First-principles data

[MACE-MPA-0 (machine-learned potential)] In3AlO6 (Cm): volume per atom = 12.5 Å³ per atom
[SevenNet-0 (machine-learned potential)] Sc2TaNbSe6 (R3), +2% biaxial strain in the (0001) plane: strain energy = 5.552 meV per atom, mean in-plane stress σ∥ (positive = tensile) = 1.899 GPa
[DFT-PBE] δ′-NbN (P63/mmc), started as P63/mmc: elastic stiffness coefficient c13 = 160.1 GPa, elastic stiffness coefficient c33 = 628.6 GPa, elastic stiffness coefficient c44 = 193.8 GPa, νH = 0.238, polycrystalline longitudinal sound velocity = 8.406 km s⁻¹, transverse acoustic velocity vT in polycrystalline form = 4.931 km s⁻¹; vs observed: NbN (hexagonal epsilon-NbN, P63/mmc): Poisson's ratio 0.272 (ceramic, 300 K, ultrasonic interferometry), longitudinal speed of sound 8.77 km/s (ceramic, 300 K, ultrasonic interferometry), transverse speed of sound 4.91 km/s (ceramic, 300 K, ultrasonic interferometry)
[DFT-PBE] Ge3HfTi2O9 (P4/mmm): harmonic average of the effective mass of holes over crystal directions = 1.585 m_0
[DFT-PBE] Pb3SnS2Se2 (Pmmm), -2% uniaxial strain along [100]: volume per atom = 27.9 Å³ per atom
[HSE06@PBE] silicon carbide (Amm2), +3% isotropic strain within the (001) plane: calculated lowest direct bandgap = 1.038 eV; vs observed: unstrained SiC (3C, F-43m): smallest direct gap 6.0 eV (298 K)
[DFT-PBEsol] Sn2GeC (Pmm2): volume per atom = 21.0 Å³ per atom
[DFT-PBEsol] barium indium tantalate (P4/mmm), (110) plane strained biaxially by -1.5%, remaining dimensions unchanged (remark: doubtful): effective mass of electrons = 0.44 m_0
[DFT (r2SCAN)] InAg (C2/m) (remark: without LO-TO splitting): ω_max(Γ) = 155 cm⁻¹
[DFT-PBEsol] Sn3HfZr2O9 (Cmmm): D_calc = 6.753 g/cm^3, mean NN distance = 2.124 Å, a-axis length = 5.820 Å, lattice constant b = 17.93 Å, c-axis length = 4.058 Å, average distance from the Sn site to its first coordination shell = 2.830 Å
[DFT (r2SCAN)] SnSi2GeO8 (C2): frequency of the lowest Γ-point optical mode (negative values denote imaginary frequencies) = 69.09 cm⁻¹
[DFT-PBEsol] hcp Mg (P63/mmc), +2.25% uniaxial strain along [11-20]: average strain perpendicular to the loading direction = -1.081 %
[r2SCAN+rVV10] Mo3WTe8 (Pm), +2% isotropic strain within the (001) plane: density of states within about 0.4 eV of the Fermi energy = 0.324 states/eV per atom
[DFT (r2SCAN)] Pb2TeSe, 2D sheet (remark: doubtful): electron affinity = 3.20 eV
[MACE-MPA-0 (machine-learned potential)] AgTe (Fm-3m): ΔEf = -0.03 eV/atom
[PBE+D4] GaTlSTe (Pm): effective mass of electrons = 0.22 m_0